{"formula": "CdAl2S3Se", "sg": "P1, #1", "xc": "HSE06 hybrid DFT", "lattice constant a [Å]": 5.636, "lattice constant b [Å]": 5.699, "lattice constant c [Å]": 6.473}
{"formula": "Cu8Al", "case": "(100) film, approximately 8 Å thick, {110} in cubic notation", "xc": "DFT (PBEsol)", "lattice constant a [Å]": 3.617, "lattice constant b [Å]": 7.601, "mean distance to the nearest neighbour [Å]": 2.469, "height between the outermost atoms [Å]": 6.150}
{"formula": "ScZr4N4", "sg": "I4/m, #87", "case": "oxygen at the nitrogen position, substituted fraction x = 1/16", "xc": "r2SCAN meta-GGA", "lattice constant a [Å]": 7.260, "lattice constant c [Å]": 4.572, "mean distance from the doped site to its 6 nearest neighbours [Å]": 2.325, "change in volume per atom [%]": -0.145}
{"formula": "In5N2As3", "sg": "Cm, #8", "case": "silicon at the nitrogen position, substituted fraction x = 1/6", "xc": "r2SCAN meta-GGA", "lattice constant a [Å]": 6.910, "lattice constant b [Å]": 20.60, "lattice constant c [Å]": 4.003, "mean distance from the doped site to its 4 nearest neighbours [Å]": 2.554, "change in volume per atom [%]": 3.982}
{"formula": "La2NiCuGe4", "sg": "C2", "case": "Si substituting for Ge (site 2 of 4), 1 in 16", "xc": "r2SCAN meta-GGA", "lattice constant a [Å]": 4.348, "lattice constant b [Å]": 17.00, "lattice constant c [Å]": 4.245, "mean distance from the doped site to its 3 nearest neighbours [Å]": 2.426, "change in volume per atom [%]": -0.417}
{"formula": "KYGeS4", "sg": "P21", "xc": "r2SCAN meta-GGA", "lattice constant a [Å]": 6.511, "lattice constant b [Å]": 6.688, "lattice constant c [Å]": 8.625, "measured": "a = 6.428, b = 6.641, c = 8.612 Å (single crystal, 293 K, single-crystal X-ray diffraction, on the paper's own axes)"}
{"formula": "Y3NiAl3", "sg": "P-1, #2", "case": "gold at the nickel position, substituted fraction x = 1/4", "xc": "DFT (PBEsol)", "lattice constant a [Å]": 4.255, "lattice constant b [Å]": 5.810, "lattice constant c [Å]": 13.65, "mean distance from the doped site to its 8 nearest neighbours [Å]": 2.867, "change in volume per atom [%]": 2.865}
{"formula": "Mg2VO4", "sg": "Fd-3m", "case": "Nb substituting for Mg, 1 in 8", "xc": "DFT (PBEsol)", "lattice constant a [Å]": 8.400, "mean distance from the doped site to its 6 nearest neighbours [Å]": 2.047, "change in volume per atom [%]": 2.636}
{"formula": "ScOI", "sg": "C2/m", "xc": "HSE06+D3", "lattice constant a [Å]": 19.71, "lattice constant b [Å]": 3.853, "lattice constant c [Å]": 7.195, "density [g/cm³]": 4.575, "mean distance to the nearest neighbour [Å]": 2.405, "β of the conventional cell [°]": 93.44, "measured": "a = 19.333, b = 3.861, c = 7.224 Å (on the paper's own axes)"}
{"formula": "RbLaTl2I6", "sg": "R3, #146", "case": "indium at the thallium position (site 1 of 2), substituted fraction x = 1/6", "xc": "r2SCAN meta-GGA", "lattice constant a [Å]": 8.771, "lattice constant c [Å]": 22.86, "mean distance from the doped site to its 6 nearest neighbours [Å]": 3.480, "change in volume per atom [%]": -0.316}
{"formula": "SrAg2SeTe", "sg": "P3m1, #156", "xc": "r2SCAN meta-GGA", "lattice constant a [Å]": 4.568, "lattice constant c [Å]": 7.510}
{"formula": "Ta2Se", "sg": "P4/nmm", "case": "Zr substituting for Ta (14-fold site), 1 in 16", "xc": "r2SCAN+D3(BJ)", "lattice constant a [Å]": 3.374, "lattice constant c [Å]": 9.944, "mean distance from the doped site to its 14 nearest neighbours [Å]": 3.051, "change in volume per atom [%]": 0.667}